Computed values

With DFT (PBEsol), we obtain for HfNb3C4 (space group Pm-3m) a crystallographic density D_x of 9.312 g/cm3, an average nearest-neighbor distance of 2.242 Å, an a-axis length of 4.483 Å, an average distance d_avg from Hf to the 6 nearest atoms of 2.242 Å and an average distance d_avg from Nb to the 6 nearest atoms of 2.242 Å.
Calculations on Al2BP3 (space group P3m1, No. 156) (under biaxial strain of -2.4% in the (0001) plane, other dimensions fixed) with hybrid DFT (HSE06) yield a calculated smallest direct gap of 2.290 eV.
With DFT (r2SCAN), we obtain for CsCl-type ZrRu (pressure: 2 GPa) a calculated band-gap energy of 0.0 eV.
Calculations on fluorite-type lutetium dihydride ((001)-plane biaxial strain: +2.25%) with DFT (LDA) yield a min. optical phonon freq. at Γ (imag. as negative) of 991.4 cm-1.
Calculations on rock-salt RbI (space group Fm-3m) with rSCAN yield a B_0 of 11 GPa. As measured, RbI (Fm-3m) has a bulk modulus of 10.8 GPa (298 K, compressibility).
Calculations on alpha-diplatinum silicide (pressure: 7.5 GPa) with optB88-vdW yield an average volume per atom of 15 Å³ per atom. Measurements on Pt2Si (I4/mmm) at ambient pressure find a volume of 15.49 Å³/atom (diffraction).
With MS2, we obtain for cubic boron monoarsenide (space group F-43m, No. 216) ((111)-plane biaxial strain: +0.8%) an average volume per atom of 14 Å³ per atom. Experimentally, unstrained BAs (F-43m) has a volume of 13.63 Å³/atom (diffraction).
With DFT (r2SCAN), we obtain for WVN (space group R3m, No. 160) an average volume per atom of 11 Å³ per atom.
With GW (G0W0 from PBE), we obtain for antifluorite dilithium telluride (space group Fm-3m, No. 225) (ε_[111] = -1.2%, uniaxial) a calculated smallest direct gap of 4.620 eV.
With HSE06@PBE, we obtain for Al2BN3 (space group I-4m2, No. 119) a calculated smallest direct gap of 4.635 eV.
Calculations on YP (space group Fm-3m) with DFT (PBE) yield a DOS within ~0.2 eV of E_F of 0.104 states/eV per atom.
With DFT (PBE), we obtain for B2 RuAl (space group Pm-3m) (at 2.5 GPa) an average volume per atom of 13 Å³ per atom. Experiment gives RuAl (Pm-3m) at ambient pressure a volume of 13.39 Å³/atom (diffraction).
With DFT (PBEsol), we obtain for InAlPAs (space group Pmm2) (-0.5% biaxial strain in the (001) plane) a Poisson's ratio (Voigt–Reuss–Hill average) of 0.289, a polycrystalline longitudinal elastic wave velocity v_l of 5.238 km/s, a polycrystalline shear wave velocity of 2.851 km/s and an elastic-constant Debye temperature T_D of 328.8 K.
With DFT (r2SCAN), we obtain for LaB6 (lanthanum hexaboride) (space group Pm-3m, No. 221) an average volume per atom of 10 Å³ per atom. As measured, it has a volume of 10.26 Å³/atom (diffraction).
Calculations on AgMo3 (space group Pm-3m, No. 221) with PET-OMAD-S (machine-learned potential) (remark: without LO-TO splitting) yield a highest Γ-point phonon frequency of 237 cm-1.
With SevenNet-0 (machine-learned potential), we obtain for CsCl-type PdCa (space group Pm-3m) a polycrystalline longitudinal elastic wave velocity v_l of 3.845 km/s, a polycrystalline shear wave velocity of 1.822 km/s and an elastic-constant Debye temperature T_D of 217.6 K.
Calculations on MgZnO2 (space group P3m1) (+2% biaxial strain in the (0001) plane, other dimensions held) with DFT (PBEsol) yield an energy relative to the unstrained structure of 7.693 meV per atom and a mean in-plane stress σ_∥ (positive = tensile) of 5.834 GPa.
Calculations on RhTa3 (space group Pm-3m, No. 221) with PET-OMAD-S (machine-learned potential) yield an average volume per atom of 17 Å³ per atom.
With EAM (force field), we obtain for TiAlCu2 (space group P4mm, No. 99) a B_0 of 86 GPa.
With DFT (PBEsol), we obtain for β-cristobalite silicon(IV) oxide (space group I-42d, No. 122) ((001)-plane biaxial strain: -1%) a lattice strain perpendicular to the (001) planes of 0.354 %.
With DFT (PBEsol), we obtain for TiAgCuAl (space group P4mm, No. 99) an a-axis length of 2.817 Å, a cell length c of 7.422 Å, a crystallographic density D_x of 6.945 g/cm3 and an average nearest-neighbor distance of 2.636 Å.
Calculations on CaAlSiH (space group P3m1) with DFT (PBEsol) yield a second-order elastic constant C44 of 41.62 GPa, a Poisson's ratio (Voigt–Reuss–Hill average) of 0.207, a polycrystalline longitudinal elastic wave velocity v_l of 6.832 km/s, a polycrystalline shear wave velocity of 4.154 km/s and an elastic-constant Debye temperature T_D of 534.3 K.
With DFT (PBEsol), we obtain for GaAl2PSb2 (space group P3m1, No. 156) a min. optical phonon freq. at Γ (imag. as negative) of 41.85 cm-1.
Calculations on ordered Na1.25Li0.75Te (space group P-43m, No. 215) with DFT (r2SCAN) (remark: doubtful: it includes the strain energy of another functional's geometry) yield an energy relative to the composition-weighted average of Li2Te and Na2Te in their Fm-3m forms of 39.46 meV per atom.